- Cr2 Hf1 N4 V1 (R3m, No. 160): r2SCAN-L (remark: doubtful) net magnetic moment μ 0.45 μB per atom
- C3 Cr1 Ti1 W1 (P6̄m2, No. 187), P-6m2 order with 14% unlike pairs: r2SCAN-L net magnetic moment μ 0.11 μB per atom
- Cr1 Te2 (Pnnm, No. 58): DFT-PBEsol (remark: not the ground state) net magnetic moment μ 0.00 μB per atom; vs lab value: Cr1 Te2 (P-3m1): saturation moment per atom = 0.7 μB (magnetisation)
- B6 Cr1 V2 (P6/mmm, No. 191): DFT (LDA) net magnetic moment μ 0.00 μB per atom
- Sr3HfFeRuO9 (P3m1): DFT-r2SCAN (remark: doubtful) net magnetic moment μ 0.27 μB per atom
- Ag1 Au3 Cr2 Pt2 (Fmmm, No. 69): BEEF-vdW net magnetic moment μ 1.05 μB per atom
- GdCuSTe (R-3m), +1% uniaxial strain along [0001]: EV93 net magnetic moment μ 1.75 μB per atom
- Bi4 Cr1 Te7 (C2/m, No. 12), -1.6% biaxial strain in the (010) plane: DFT-HSE06 net magnetic moment μ 0.33 μB per atom
- Ba2 Ir1 La1 O6 (C2/m, No. 12), +1% biaxial strain in the (001) plane, other dimensions held: DFT-HSE06 net magnetic moment μ 0.20 μB per atom
- B2 Ba2 Co1 O6 (R3̄m, No. 166): DFT-PBEsol net magnetic moment μ 0.27 μB per atom
- Pb1 Pu3 (P4mm, No. 99): DFT-PBEsol net magnetic moment μ 0.00 μB per atom
- Ni5 Pt2 Ru2 (C2/m, No. 12): DFT-r2SCAN net magnetic moment μ 0.60 μB per atom
- Ni1 O8 Sb2 Ti1 (Cmmm, No. 65): DFT-HSE06 net magnetic moment μ 0.17 μB per atom
- As1 Mn1 Ni2 (P4/mmm, No. 123), -1.6% biaxial strain in the (001) plane: DFT-r2SCAN net magnetic moment μ 0.06 μB per atom
- Hf2 O7 Ti2 (C2/m, No. 12): LAK net magnetic moment μ 0.18 μB per atom
- Co1 Fe8 Ni3 (P2/m, No. 10), on the lattice of CoFe8Pt3: HSEsol net magnetic moment μ 2.48 μB per atom
- Ga1 Gd1 Hg1 (P6₃/mmc, No. 194), +2% uniaxial strain along [1-100], other dimensions held: DFT-PBEsol net magnetic moment μ 2.47 μB per atom
- Re1 Se8 Ti3 (P3̄m1, No. 164): DFT (LDA) net magnetic moment μ 0.05 μB per atom
- La1 Mn2 N1 Si2 (Cmmm, No. 65), +1% uniaxial strain along [100], other dimensions held: DFT-PBEsol net magnetic moment μ 0.00 μB per atom
- Re7Fe (Fm-3m): DFT-r2SCAN net magnetic moment μ 0.19 μB per atom
- Cr1 Se8 Zr3 (P3̄m1, No. 164): DFT (LDA) net magnetic moment μ 0.20 μB per atom
- B2 Co3 Dy1 (P6/mmm, No. 191): OFR2 net magnetic moment μ 0.82 μB per atom; vs lab value: saturation moment per atom = 1.267 μB (5 K, SQUID magnetometry)
- Cr1 N1 (I4/mmm, No. 139), +2% biaxial strain in the (110) plane, other dimensions held: DFT-r2SCAN net magnetic moment μ 0.00 μB per atom
- Cr2 Ge1 N1 (P6₃/mmc, No. 194): r2SCAN+SOC net magnetic moment μ 1.30 μB per atom
- LiMgPdSn-type CrFeCoGe, -1.6% biaxial strain in the (001) plane: HSE12s net magnetic moment μ 1.45 μB per atom; vs lab value: unstrained CrFeCoGe (F-43m): saturation moment per atom = 0.75 μB (polycrystal, 5 K, M(H) in a PPMS)
- Mn6FeGaN2 (Fm-3m): vdW-DF-cx net magnetic moment μ 0.04 μB per atom
- Al5 Mn2 Mo1 (I4/mmm, No. 139): HSEsol net magnetic moment μ 0.83 μB per atom
- Br1 Cs1 Fe1 I2 (C2/m, No. 12), spins parallel: mTASK net magnetic moment μ 0.80 μB per atom
- Ba1 Fe1 O6 Sb1 (P312, No. 149), spins alternating (10-11) planes: OFR2 net magnetic moment μ 0.00 μB per atom
- CeSc2In3 (P4/mmm), on the lattice of CeY2In3: DFT-PBEsol net magnetic moment μ 0.09 μB per atom
- O6 Sc3 V1 (R3, No. 146): MS-B86bl net magnetic moment μ 0.20 μB per atom
- Ta1 Ti2 (Fd3̄m, No. 227): DFT-r2SCAN net magnetic moment μ 0.69 μB per atom